DFT results

## A15 Zr3Au (#223)
LAK results
volume: 21.9 Å³/atom
experiment: volume 20.64 Å³/atom (diffraction)

## Na3MoO4Cl (#129)
vdW-DF3-opt2 results
formation energy: -2.16 eV/atom

## post-perovskite CaPtO3
RPBE results
lattice constant a: 3.209 Å
lattice constant b: 10.114 Å
lattice constant c: 7.494 Å
experiment: a = 3.126, b = 9.92, c = 7.351 Å (diffraction, on the paper's own axes)

## monticellite (CaMgSiO4)
PBE results
bulk modulus: 99 GPa
experiment: bulk modulus 113 GPa (monticellite, single crystal, pressure derivative assumed 4, static compression XRD)

## vacancy-ordered double perovskite Cs2SnI6, geometry: r2SCAN-rVV10
G0W0@r2SCAN, plus r2SCAN's shift by spin-orbit coupling results
calculated band gap: 1.46 eV

## Cs2W3O9(TeO3) (#173), geometry: r2SCAN-rVV10
r2SCAN results
remark: of the electrons alone, at long wavelengths
refractive index: 2.05
birefringence: 0.149

## YNi2B2C (I4/mmm)
HSEsol results
bulk modulus: 206 GPa
experiment: bulk modulus 201.6 GPa (single crystal, 77 K, from ultrasonic single-crystal elastic constants)

## BaSn5 (P6/mmm)
PBE results
formation energy: -0.31 eV/atom

## Na2Ti6O13 (C2/m)
BLYP results
volume: 12.8 Å³/atom
experiment: volume 12.20 Å³/atom (diffraction)

## B20 MnSi (#198)
LAK results
net magnetic moment: 1.09 μB/atom
experiment: saturation moment per atom 0.2 μB (cubic B20, single crystal, SQUID magnetometry)

## γ-Ag2WO4
PBEsol results
volume: 14.2 Å³/atom

## Rb2Zn3(SeO3)4 (P21/c)
r2SCAN+rVV10 results
cohesive energy: 3.82 eV per atom